First-principles data

crystal	space group	case	experimental value	method	remark	result
ScHfLuTi5	Amm2, orthorhombic	-	-	MACE-MPA-0 (machine-learned potential)	-	heat of formation 0.09 eV/atom
CuGe2O5	P-1, triclinic	-	-	PBEsol	-	calculated energy gap 0.26 eV
Mg2HfGeO6	R3, rhombohedral	R3 ordering, 46% unlike pairs	-	r²SCAN	-	volume 10.5 Å^3/atom
CsAuHgSe2	Cmme, orthorhombic	-	-	MACE-MPA-0 (machine-learned potential)	-	heat of formation -0.56 eV/atom
NiCu	Pm-3m, cubic	-	-	rSCAN	-	magnetization M 0.13 μ_B/atom
K5AgO2Se	P4/mmm, tetragonal	same cell size and shape as K5AgO2Po	-	AK13	doubtful	harmonic average of the effective mass of holes over crystal directions 4.031 m_0
CrAsS2	C2/m, monoclinic	same cell size and shape as CrSbS2	-	PBEsol	doubtful: it relaxed to a cell whose proportions differ from the given one's by over 8%	magnetization M 0.00 μ_B/atom
ScIn2S4	R-3m, rhombohedral	-	-	r2SCAN+D3(BJ)	-	crystal density 3.978 g/cc; average nearest-neighbor distance 2.510 Å; a 3.876 Å; c-axis length 38.78 Å; mean distance between the S site and its first-shell neighbors 2.553 Å
InAl4PSb4	I-4, tetragonal	pressure: 0.5 GPa	-	r²SCAN	-	volume 28.1 Å^3/atom
V3NbAl2N2	P3m1, trigonal	biaxial ε_∥ = +1.5%, (11-20) plane	-	r²SCAN	-	volume 12.4 Å^3/atom
TaTi2Se4Te2	P3m1, trigonal	biaxial ε_∥ = -1%, (0001) plane	-	rev-vdW-DF2	-	strain energy 2.111 meV/atom; direction-averaged in-plane stress σ_ip (positive for tension) -1.186 GPa
C6H12N2Te4	P-1, triclinic	-	-	rVV10	-	calculated energy gap 0.53 eV
BaYCuS2Te	Cmcm, orthorhombic	-	-	SCAN0	-	calculated energy gap 2.12 eV
Mn3FeGe2F12	C2, monoclinic	-	-	PBEsol	-	maximum local spin moment 4.274 μ_B
Pb5CdSe3Te3	P3m1, trigonal	biaxial ε_∥ = -1.5%, (11-20) plane	-	HSE06	-	a 4.402 Å; c-axis length 21.34 Å; crystal density 8.067 g/cc; average nearest-neighbor distance 3.016 Å; minimum distance from Pb to its nearest neighbors 2.985 Å; longest Pb bond length in the first coordination shell 3.283 Å
Fe4ZnGa3	R-3m, rhombohedral	-2.4% uniaxial strain parallel to [1-100]	-	PET-OMat-S (machine-learned potential)	-	strain energy -11.06 meV/atom; axial stress under uniaxial loading (tensile positive) 1.098 GPa
Ir2Ni12CuAg	Cmmm	-	-	SevenNet-0 (machine-learned potential)	-	volume 11.8 Å^3/atom
Ir5CoAl4	P4/mmm, tetragonal	pressure: 5 GPa	-	r²SCAN	-	density of states within about 0.2 eV of the Fermi energy 0.270 states/eV per atom; degree of spin polarisation around E_F -33.44 %; maximum local spin moment 2.180 μ_B
CuO	R3m, rhombohedral	-	CuO (C2/c): volume = 10.13 Å³/atom (diffraction)	PBEsol	-	volume 11.0 Å^3/atom
FeCo2Ga	Fm-3m	-	-	PBEsol	-	density of states within about 0.2 eV of the Fermi energy 0.290 states/eV per atom; Fermi-surface average of v_F 5.893 10⁵ m/s; degree of spin polarisation around E_F 47.98 %; maximum local spin moment 2.720 μ_B; magnetocrystalline anisotropy per atom (positive favours an easy axis over an easy plane) 0.000 meV/atom; magnetocrystalline anisotropy energy per unit volume (positive values favor an easy axis) 0.000 MJ/m³
CdMnSi	P4/nmm, tetragonal	-	-	LDA	not the ground state	calculated energy gap 0.00 eV
Au4MnGa	Cmmm, orthorhombic	-	-	r2SCAN+rVV10	-	volume 16.5 Å^3/atom
W2SO5	P4mm	+3.6% shear strain between [001] and [110]	-	r²SCAN	-	strain energy 0.546 meV/atom; stress in shear 0.293 GPa
PdAuAgSn2	P3m1	-	-	SCAN+rVV10	-	volume 20.1 Å^3/atom